{"formula": "Zr4Se7S", "sg": "Cm", "xc": "DFT-LDA", "volume [Å³/atom]": 23.6}
{"formula": "LaCu2Zn2", "sg": "I4/mmm", "case": "+3% biaxial strain in the (110) plane", "xc": "GGA-PBEsol", "volume [Å³/atom]": 17.8}
{"formula": "Rh5Cu", "sg": "P4/mmm", "xc": "GGA-PBEsol", "volume [Å³/atom]": 13.2}
{"formula": "AlAuHf", "sg": "P63/mmc", "xc": "WC", "volume [Å³/atom]": 17.7}
{"formula": "ordered InTa0.5Nb0.5O4", "sg": "P2", "case": "-0.75% (010) biaxial strain", "xc": "r²SCAN", "volume [Å³/atom]": 12.0}
{"formula": "ordered Si0.1Ge0.9", "sg": "I-4m2", "case": "[110] axis strained uniaxially by -0.8%", "xc": "GGA-PBEsol", "volume [Å³/atom]": 22.4}
{"formula": "LiYS2", "sg": "P-3m1", "xc": "GGA-PBEsol", "volume [Å³/atom]": 20.0}
{"formula": "ordered SrMg0.5Zn0.5", "sg": "P4mm", "xc": "GGA-PBEsol", "volume [Å³/atom]": 32.4}
{"formula": "PtGaAgZn", "sg": "P4mm", "xc": "rSCAN", "volume [Å³/atom]": 15.9}
{"formula": "BePSb3Si2Zn", "sg": "P1", "xc": "r²SCAN", "volume [Å³/atom]": 23.7}
{"formula": "ordered CdTe0.75Se0.25", "sg": "P-43m", "xc": "OFR2", "volume [Å³/atom]": 32.6}
{"formula": "CoNbSi2Ti", "sg": "I-4m2", "case": "at a pressure of 5 GPa", "xc": "SevenNet-0 (machine-learned potential)", "volume [Å³/atom]": 14.7}
{"formula": "ordered Sc2In0.5Al0.5", "sg": "P-6m2", "xc": "SOGGA11", "volume [Å³/atom]": 23.7}
{"formula": "MnTa2Ti3", "sg": "R-3m", "xc": "HSE", "volume [Å³/atom]": 15.9}
{"formula": "InMg2Pd3", "sg": "R-3m", "xc": "MACE-MPA-0 (machine-learned potential)", "volume [Å³/atom]": 18.7}
{"formula": "Th3P4-type N4Zr3", "case": "+1% (110) biaxial strain", "xc": "r²SCAN", "volume [Å³/atom]": 11.3, "experimental value": "unstrained N4Zr3 (I-43d): volume 10.94 Å³/atom (diffraction)"}